Calculations on TaMo3CN (Imm2, orthorhombic) with MS-PBEl yield a density of states within about 0.2 eV of the Fermi level of 0.388 states/eV per atom.
Calculations on a neutral Ge interstitial in VGeO4 (I-4) (30-atom cell) with BEEF-vdW yield a net spin moment of the cell of 7 μB and a largest spin moment on one atom of 1.755 μB.
With LDA, we obtain for ruthenium-site gold (Au_Ru) (site 8 of 9) in Ru9Ir7 (P3m1, trigonal) (11.1% Au substitution) a density of states within about 0.4 eV of the Fermi level of 0.918 states/eV per atom.
Calculations on Pb2O3 (Pnma, orthorhombic) with r2SCAN+rVV10 yield a volume of 15 Å³ per atom. In the lab, Pb2O3 (P21/c) shows a volume of 15.28 Å³/atom (diffraction).
With PBEsol, we obtain for a (11-20)-oriented ScPdSi surface (P-6m2, hexagonal) (8.4 Å thick film) a work function of 4.2 eV.
With PBEsol, we obtain for a neutral potassium monovacancy (V_K) in KGdTe2 (R-3m, rhombohedral) (28 atoms/cell) a mean outward shift of the defect site's first shell of neighbours of -0.006 Å and a largest shift of a host atom of 0.087 Å.
Calculations on ordered PdSi0.5Ge0.5Se3 (Cm, monoclinic) with r2SCAN+rVV10 yield an onset of strong absorption (10 per μm) of 1.808 eV, a reflectance at 589 nm of 36.65 %, a refractive index at 589 nm of 3.847, an extinction coefficient at 589 nm of 0.892, a refractive index at 193 nm of 1.934 and an extinction coefficient at 193 nm of 1.787.
With r2SCAN, we obtain for a neutral rhodium monovacancy (V_Rh) (14-fold site) in LaRh6In5 (Cmmm, orthorhombic) (36 atoms/cell) a density of states within about 0.4 eV of the Fermi level of 0.393 states/eV per atom.
Calculations on SnTe5 (P2/m) with PBEsol yield an energy of formation of -0.1 eV per atom.
With r2SCAN, we obtain for a neutral magnesium monovacancy (V_Mg) (12-fold site) in CaMg8Cu4 (C2/m, monoclinic) (26 atoms/cell) a mean outward shift of the defect site's first shell of neighbours of -0.047 Å and a largest shift of a host atom of 0.339 Å.
With r2SCAN, we obtain for the (110) surface of Co5GeSi4 (P4/m) (4.5 Å film) a surface energy of 2.1 J/m².
With r2SCAN, we obtain for bromine-site iodine (I_Br) in InSb2O4Br (P4/mmm, tetragonal) (substituted fraction x = 1/4) a calculated widest gap near the Fermi level of 1.363 eV and a calculated gap between filled and empty levels of 1.363 eV.
Calculations on a sheet of V2CdBr6 (C2/m) (1 layer) with HSE12 (remark: not the ground state) yield an ionization potential of 7.0 eV.
Calculations on Cs2Ga2As2O (C2/m) with LDA (remark: doubtful) yield a hole mass (harmonic mean over directions) of 0.380 m_e.
Calculations on neutral antisite titanium on the tungsten sublattice (Ti_W) (next to 12 Ti and 2 W) in TiW (Pmmn, orthorhombic) (32 atoms/cell) with OFR2 yield a density of states within about 0.4 eV of the Fermi level of 1.222 states/eV per atom.
Calculations on O substituting for F in NiRhF6 (R-3) (16.7% O) with HSE06 yield a lattice constant a of 5.037 Å, a lattice constant c of 13.43 Å, a mean distance from the doped site to its 2 nearest neighbours of 1.861 Å and a change in volume per atom of -1.833 %.
With HSE06, we obtain for a (11-20)-oriented Sr2PdGa3 surface (P-6m2, hexagonal) (6.5 Å thick film) a calculated band gap of 0.0 eV.
With PBEsol, we obtain for LaYAuZn (F-43m, cubic) a density of states within about 0.4 eV of the Fermi level of 0.940 states/eV per atom.
Calculations on aluminum-site phosphorus (P_Al) in chalcopyrite AgAlTe2 (substituted fraction x = 1/8) with r2SCAN+rVV10 yield a substitution energy of 2.9 eV.
Calculations on half-Heusler ErAuSn (F-43m, cubic) with v2-sregTM yield a net moment of 0.9 μB per atom.
With vdW-DF, we obtain for SnPb3F12 (P4/mmm) a hole mass (harmonic mean over directions) of 0.910 m_e.
Calculations on the (010) surface of TiGeN2O (Cc) (9.0 Å film) with PBEsol yield a surface energy of 1.4 J/m².
With r2SCAN, we obtain for a neutral palladium monovacancy (v_Pd) (site 5 of 5) in VCrPd14 (P4/mmm, tetragonal) (32-atom simulation cell, with respect to the elemental phases) a defect formation energy of 1.4 eV.
With WC, we obtain for a (110)-oriented B2 LaAg surface (8.0 Å thick film) (remark: doubtful: it includes the strain energy of another functional's geometry) a surface energy of 0.9 J/m².